Calculated properties

Formula	Space group	Case	observed	Method	Volume [Å³/atom]
RbK3Zn2As2H2	Pm	-	-	SevenNet-l3i5+D3(BJ) (machine-learned potential)	25.4
La2NiP2	I4/mmm	+3% (100) biaxial strain	-	CHGNet 0.3.0 (machine-learned potential)	25.8
CaInICl2	Cmc21	-	-	DFT-PBEsol	30.9
WPt5	P-62m	-	-	CHGNet 0.3.0 (machine-learned potential)	15.6
MgNi2Sb	Immm	-	MgNi2Sb (Fm-3m): volume = 13.84 Å³/atom (diffraction)	BLYP	15.6
Rb2Sb2STe2Se	P1	-	-	MS-B86bl	45.0
LaPdIrGe2	I-4m2	-	-	BLYP	20.9
chalcopyrite CdSiP2	-	uniaxial strain ∥ [110]: +2.4%	-	DFT (r2SCAN)	21.4
Zn3Hg2Te5	R3m	-	-	DFT (LDA)	29.9
In2Al2NP3	Amm2	-	-	DFT (r2SCAN)	20.0
Ca3PbF8	Pm-3m	-	-	rMS-RPBEl	15.4
Ir3Pt	R-3m	-	-	DFT (r2SCAN)	14.5
AgLiSn2Br6	R3	-	-	r²SCAN+D3(BJ)-ATM	30.5
Ga2AsN	Cm	-	-	SOGGA	16.0
MgHgS2	R-3m	-	-	DFT (r2SCAN)	24.1
NaLuP2O6	R3	-	-	DFT (r2SCAN)	14.0
YScAu2O6	P2/m	-	-	DFT (r2SCAN)	13.7
Mg3HgSe4	P-43m	+2.4% (111) biaxial strain	-	PET-MAD-S 1.6 (machine-learned potential)	28.0
defect zinc-blende Si3P4	-	-	-	DFT (r2SCAN)	18.7
cubic SrSi2	-	-	volume = 23.04 Å³/atom (diffraction)	DFT (LDA)	22.1
Ga6AsSb5	Pmm2	-	-	DFT (r2SCAN)	27.8
Fe4CoNiB4	C2/m	-	-	DFT (r2SCAN)	8.9
KMgCuS2	P2/c	external pressure of 4.5 GPa	-	DFT-PBEsol	19.8
Ba2SrY	Cmmm	-	-	DFT-PBEsol	46.2